Computed values

InAlS3 [R3m], (0001) biaxial strain, ε = +1.5%
functional: HSE06+D3(BJ)
calculated band gap: 2.72 eV

Ca6Se3S2 [C2/m]
functional: HSE
calculated band gap: 0.84 eV

AgPbF6 [P-1], in the AgSnF6 lattice
functional: HSE
calculated band gap: 0.00 eV

Pb2CoZnO2Se2 [P3m1]
functional: optB88-vdW+U
remark: not the ground state
calculated band gap: 1.02 eV

In4P3As [P3m1], under uniaxial strain of +2.4% in the [0001] direction, other dimensions fixed
functional: HSE
calculated band gap: 0.80 eV

Cs3RbAuI2Cl [Pm]
functional: rev-vdW-DF2
calculated band gap: 3.30 eV

Mg4NiCu [I422]
functional: HSE
calculated band gap: 0.00 eV

AgCu2AuSn2 [I4mm], +3.6% shear deformation between [110] and [001]
functional: HSE
calculated band gap: 0.00 eV

RbZnGaBr6 [P312]
functional: r²SCAN
calculated band gap: 3.01 eV

zincblende MgTe
functional: GLLB-SC
calculated band gap: 4.48 eV
observed: band gap 3.6 eV

BiIn2SbTe6 [Pm], (001) biaxial strain, ε = +1.5%
functional: PBEsol+D3(BJ)
remark: doubtful: the gap is so narrow that the bands may be crossed or inverted
calculated band gap: 0.09 eV

Co2N [Pnnm], +1.8% shear strain between [001] and [100]
functional: r2SCAN+rVV10
calculated band gap: 0.00 eV

Li2TlSb [Fm-3m]
functional: HSE
calculated band gap: 0.36 eV

Nb2Rh2In [I4/mmm]
functional: HSE
remark: doubtful: it relaxed to a cell whose proportions differ from the given one's by over 8%
calculated band gap: 0.00 eV

SrAg2GeS4 [I222]
functional: HSE
calculated band gap: 1.45 eV
observed: SrAg2GeS4 (tetragonal Ag2BaGeS4 type, I-42m): band gap 1.73 eV (powder, diffuse reflectance)

Cu2CrS4 [P-42m]
functional: HSE
calculated band gap: 1.13 eV

Sn3Si5 [Cm]
functional: TASK
calculated band gap: 0.74 eV

Mg2Zn3O5 [I-4m2], at 3 GPa
functional: HSE
calculated band gap: 3.18 eV
observed: Zn0.6Mg0.4O (alloy, wurtzite, P63mc): optical gap 4.35 eV (film, 298 K, approximate, excitonic absorption edge, barrier layers, optical transmittance)

Sn2SeS3 [R-3m]
functional: SCAN+rVV10
calculated band gap: 0.97 eV

Zn2C3 [C2/m]
functional: CAM-B3LYP
remark: doubtful
calculated band gap: 4.15 eV

Hg4Te3Se [P-43m]
functional: GGA-PBEsol
calculated band gap: 0.00 eV

Ga2AlNP2 [Imm2], P = 4 GPa
functional: r2SCANh
calculated band gap: 1.31 eV

Au2Al2S3Se [C2]
functional: M06-SX
calculated band gap: 2.90 eV

wurtzite CdO
functional: B3LYP
calculated band gap: 1.44 eV
observed: CdO (phase not stated): band gap 0.84 eV (indirect)